Computed values

PBEsol run on HfCr2N3 [I4/mmm] finished: net magnetic moment = 0.88 μB/atom
RPBE run on B1 indium nitride, +0.75% biaxial strain in the (001) plane (remark: doubtful) finished: density of states within about 0.2 eV of the Fermi level = 0.021 states/eV per atom
PBEsol run on Pb5S3Te2 [R-3m] finished: formation energy = -0.46 eV/atom
PBEsol run on Zr₃CN₂ [P3̄m1], +1.5% biaxial strain in the (11-20) plane, other dimensions held finished: density of states within about 0.2 eV of the Fermi level = 0.319 states/eV per atom, energy relative to the unstrained cell = 9.909 meV/atom, mean in-plane stress, positive in tension = 8.585 GPa
PET-MAD-S 1.6 (machine-learned potential) run on CaIrO3-type sodium magnesium fluoride, started as Cmcm finished: elastic Debye temperature = 519.6 K
PBE run on KNaGeF₆ [F4̄3m] finished: Poisson's ratio (Hill average) = 0.282, longitudinal speed of sound in a polycrystal = 4.356 km/s, transverse speed of sound in a polycrystal = 2.401 km/s, elastic Debye temperature = 317.3 K
r2SCAN+rVV10 run on Li₃Au₃PAs [P3m1] (remark: doubtful: it includes the strain energy of another functional's geometry) finished: formation energy = -0.31 eV/atom
PET-MAD-S 1.6 (machine-learned potential) run on cesium indium niobium bromide (Cs₄InNbBr₁₂) [R3̄m] (remark: without LO-TO splitting) finished: highest zone-center phonon frequency = 256 cm-1
GW (G0W0 from LDA) run on t-hafnia finished: computed band gap = 6.53 eV; vs observed: HfO2 (amorphous): band gap 5.7 eV (electron energy loss spectroscopy)
rev-vdW-DF2 run on In2Te5 [I4/m] finished: volume = 35.4 Å³/atom; vs observed: In2Te5 (C2/c): volume 35.19 Å³/atom (diffraction)
PBE+D3(BJ) run on tantalum tin sulfide (TaSnS₄) [P2/m] finished: volume = 21.3 Å³/atom
LDA run on ordered Ga₀.₅Al₀.₅P [Cm] finished: mean distance from the P site to its 4 nearest neighbours = 2.344 Å
RPBE run on NaCl-type rubidium iodide finished: hole mass (harmonic mean over directions) = 1.576 m_e
PBEsol run on Fe-Cd-In compound FeCdIn₈ [C222], +3.6% shear strain between [010] and [100] finished: net magnetic moment = 0.17 μB/atom
r2SCAN run on Ge₂Ga₂Te₅ [P3̄m1] (remark: doubtful) finished: density of states within about 0.2 eV of the Fermi level = 0.314 states/eV per atom
PBE run on zinc metavanadate [C2/m], +0.8% biaxial strain in the (100) plane (remark: doubtful: this method may have relaxed the cell to another structure than the given one) finished: energy relative to the unstrained cell = 0.863 meV/atom, mean in-plane stress, positive in tension = 1.472 GPa
PBE run on body-centered cubic sodium finished: density of states within about 0.2 eV of the Fermi level = 0.453 states/eV per atom, mean Fermi velocity = 10.91 10⁵ m/s, shear modulus (Hill average) = 2.74 GPa, Young's modulus (Hill average) = 7.38 GPa, elastic constant C11 = 8.83 GPa, elastic constant C12 = 7.51 GPa; vs observed: shear modulus 2.1 GPa (Voigt-Reuss-Hill average of measured elastic constants), Young's modulus 6.8 GPa (bcc), C11 7.32 GPa (single crystal, 298 K), C12 6.24 GPa (300 K)
PBE+D3(BJ) run on tungsten molybdenum rhenium telluride (W₂MoReTe₈) [Pm], +0.8% biaxial strain in the (001) plane finished: density of states within about 0.4 eV of the Fermi level = 0.410 states/eV per atom, energy relative to the unstrained cell = 1.276 meV/atom, mean in-plane stress, positive in tension = 1.082 GPa
HSE06@PBE run on BiSbSTe₂, 2D sheet, +3% biaxial strain in its plane (remark: doubtful) finished: electron affinity = 4.62 eV
RPBE run on InGaZnO4 [R3m], -0.8% biaxial strain in the (0001) plane finished: mean electron effective mass = 0.20 m_e; vs observed: unstrained InGaZnO4 (amorphous): electron mass 0.34 m_e
PBEsol run on scandium ruthenium iron oxide (Sc₂RuFeO₆) [Pmm2] finished: density of states within about 0.2 eV of the Fermi level = 0.377 states/eV per atom, spin polarisation near the Fermi level = -63.58 %, largest spin moment on one atom = 3.432 μB
r2SCAN run on gallium aluminum nitride (Ga₂AlN₃) [R3] finished: mean electron effective mass = 0.24 m_e
PBE run on hafnium titanium vanadium oxide (Hf₂TiVO₈) [C2/m], -1.6% biaxial strain in the (001) plane finished: largest spin moment on one atom = 0.938 μB
GW (G0W0 from LDA) run on ordered HfS₁.₅Se₀.₅ [P3m1] finished: computed band gap = 1.06 eV
PBEsol run on YSc3Al2N6 [C2] finished: computed band gap = 0.46 eV
optB88-vdW run on scheelite-type silver pertechnetate, +3% uniaxial strain along [001], other dimensions held finished: mean electron effective mass = 1.06 m_e
PBEsol run on ZrN [P63/mmc], -0.5% uniaxial strain along [0001] finished: lowest optical phonon at the zone centre (negative if imaginary) = 181.4 cm⁻¹
PBE run on cesium neodymium titanium oxide (CsNdTi₂O₆) [P4/mmm] finished: lattice constant a = 4.007 Å, lattice constant c = 7.890 Å, density = 6.147 g/cm³, mean distance to the nearest neighbour = 2.138 Å
PBE run on MnFeNi6 [P4/mmm], +1.5% biaxial strain in the (100) plane finished: volume = 11.4 Å³/atom
GW (G0W0 from PBE) run on GaAlN2 [P3m1], +2.4% biaxial strain in the (0001) plane finished: computed band gap = 3.90 eV
PBE run on Sn2GeSi [R3m] finished: volume = 28.8 Å³/atom
PBE run on zinc tin nitride [P4̄m2] (remark: doubtful) finished: shear modulus (Hill average) = 64.22 GPa, Young's modulus (Hill average) = 166.1 GPa, elastic constant C11 = 254.8 GPa, elastic constant C12 = 55.23 GPa, elastic constant C13 = 106.4 GPa, elastic constant C33 = 167.5 GPa